## tetragonal TaRh (001) (P4/nmm, #129), 11.9 Å film
r2SCAN results
work function Φ: 3.7 eV

## tetragonal Zr₅Zn (110) (P4/mmm, #123), 8.9 Å film
r²SCAN+rVV10+SOC results
remark: doubtful: it includes the strain energy of another functional's geometry
surface energy σ: 1.8 J m-2

## hexagonal TiTaAlN (P-6m2, #187)
PBEsol results
V/N: 13 Å³/atom

## monoclinic NaSbS₂ (C2/m, #12)
HSE06 results
calculated E_g: 1.5 eV
expt.: NaSbS2 (monoclinic, C2/c): band gap 1.73 eV (powder, 300 K, UV-Vis diffuse reflectance)

## tetragonal MgRh₄Al₃ (P4/mmm, #123), neutral Mg-site vacancy, 32-atom cell
HSE06 results
electronic DOS in a window of about ±0.4 eV centered on the Fermi energy: 0.216 states/eV per atom

## monoclinic Sc₂RhGeSi (001) (C2/m, #12), 8.4 Å film
HSE06 results
work function Φ: 3.7 eV

## CaPdAlSi2 (I-4m2)
vdW-DF-cx results
electronic DOS in a window of about ±0.4 eV centered on the Fermi energy: 0.212 states/eV per atom

## orthorhombic Sr₂ZnPBi (110) (Cmc2₁, #36), 8.5 Å film
HSE06 results
calculated smallest direct gap: 0.869 eV

## K2TaNbO6 (Imm2), neutral O vacancy (site 2 of 3), 30-atom cell
TM results
remark: doubtful: the moment doesn't fit the electron count, so bands are partly filled on this k-mesh
calculated widest DOS gap near the Fermi level E_F: 1.527 eV
calculated HOMO-LUMO energy gap ΔE_HL: 0.000 eV
expt.: undoped KTa0.5Nb0.5O3 (alloy): band gap 3.6 eV

## BaSr8Ca4, (100) film, about 7 Å thick (on the ordered crystal's own axes)
EV93 results
work function Φ: 2.4 eV

## orthorhombic BaSi (Pnma, #62), neutral Ba-site vacancy, 32-atom cell
LDA results
electronic DOS in a window of about ±0.4 eV centered on the Fermi energy: 0.483 states/eV per atom

## tetragonal HfRh₂Zn (P4/mmm, #123), neutral Rh-site vacancy, 32-atom cell
r2SCAN results
average nearest-neighbor outward relaxation at the defect site: -0.018 Å
greatest distance moved by any host atom: 0.056 Å

## Hg2ZnSeTe2 (P3m1), neutral Se-on-Hg antisite (next to 4 Te), 24-atom cell
PBEsol+SOC results
remark: doubtful: the moment doesn't fit the electron count, so bands are partly filled on this k-mesh
total magnetization of the cell: 1.807 μB
largest single-site spin moment (m_max): 0.418 μB
maximum absolute local orbital moment: 0.037 μB

## orthorhombic Sr₃CaGe₂O₈ (Amm2, #38)
rigid-ion Morse (force field) results
V/N: 13 Å³/atom

## monoclinic Mn₂SCl₂ (C2/m, #12), Mn-site Cr, 1 in 12
HSE06 results
calculated HOMO-LUMO energy gap ΔE_HL: 2.778 eV
total magnetization of the cell: 1 μB
largest single-site spin moment (m_max): 4.547 μB

## trigonal Cd₄Hg₂Se₅Te (P3m1, #156), neutral interstitial H, 48-atom cell
HSE06 results
calculated widest DOS gap near the Fermi level E_F: 0.492 eV
calculated HOMO-LUMO energy gap ΔE_HL: 0.000 eV

## monoclinic In₃Se₂S₂ (C2/m, #12)
r²SCAN+rVV10 results
E_form: -0.7 eV atom⁻¹

## monoclinic Li₃HTeO₄ (P2₁/m, #11), neutral Te-site vacancy, 36-atom cell, from the pure elements
rVV10 results
formation enthalpy: 7.6 eV

## trigonal HfPd₃Te₇Se (P3m1, #156), Pd-site Ni (site 3 of 3), 1 in 9
r²SCAN+rVV10 results
electronic DOS in a window of about ±0.4 eV centered on the Fermi energy: 0.412 states/eV per atom

## rhombohedral InGa₄Al₂P₇ (R3m, #160), neutral P-site vacancy (site 1 of 7), 42-atom cell
r2SCAN results
remark: doubtful
total magnetization of the cell: 1 μB

## Rb2GeClBr3 (Immm)
r2SCAN results
V/N: 35 Å³/atom

## monoclinic Sn₂Si₆C₇Ge (Cm, #8)
r²SCAN-L results
electronic DOS in a window of about ±0.4 eV centered on the Fermi energy: 0.063 states/eV per atom

## SnSb2Te4 (R-3m), Ga substituting for Sb, 1 in 8
HSE06 results
remark: doubtful
calculated widest DOS gap near the Fermi level E_F: 0.248 eV

## tetragonal La₄Ir₈Si₇Ge (I-42m, #121)
PET-MAD-S 1.6 (machine-learned potential) results
E_form: -1.1 eV atom⁻¹

## tetragonal Sr₄YTe₅ (110) (I4/m, #87), 14.5 Å film
r2SCAN results
calculated E_g: 0.0 eV

## tetragonal VSbRh₆ (P4/mmm, #123)
PET-OMAD-S (machine-learned potential) results
formation energy referenced to the Pm-3m phases of VRh₃ and SbRh₃: -3.837 meV atom⁻¹

## orthorhombic V₆AlFeN₂ (Amm2, #38)
MACE-MPA-0 (machine-learned potential) results
speed of sound (shear waves, polycrystal): 3.215 km s⁻¹
Debye temperature from elastic constants: 474.4 K

## trigonal IrGe₄ (P3₁21, #152), Ir-site Be, 1 in 6
PBEsol results
energy of substitution: 2.8 eV

## hexagonal SrPdSb (P6₃/mmc, #194)
r2SCAN results
a-axis length: 4.548 Å
cell parameter along the c axis: 18.27 Å

## MnFe2Co3 (P4/mmm), (101) surface, 10.7 Å film
r2SCAN results
⟨d_NN⟩: 2.415 Å
slab thickness between the outermost nuclei: 9.792 Å
closest atom–atom distance: 2.344 Å

## orthorhombic Nb₅Si₃ (Fmmm, #69), Nb-site Ir (site 1 of 3), 1 in 20
AM05 results
remark: doubtful: it includes the strain energy of another functional's geometry
energy of substitution: 0.3 eV

## tetragonal Au₂InAl₃ (P-4m2, #115), In-site Ge, 1 in 4
vdW-DF3-opt2 results
energy of substitution: 0.3 eV